First-principles data

tetragonal platinum monoxide by r2SCAN (remark: doubtful: two programs disagree under PBEsol) → volume 13 Å^3/atom; vs measured: volume 12.34 Å³/atom (diffraction)
silicon dioxide (#180), uniaxial ε_[1-100] = -3.6%, ε⊥ = 0 by SevenNet-0 (machine-learned potential) → energy difference ΔE with respect to the unstrained lattice 10.89 meV per atom, σ (uniaxial, tension positive) -6.886 GPa